2H-SnS2, -0.5% biaxial strain parallel to (0001) by B3LYP => calculated minimum vertical band gap 3.088 eV [lab value: unstrained SnS2 (P-3m1): smallest direct gap 2.88 eV (optical measurement)]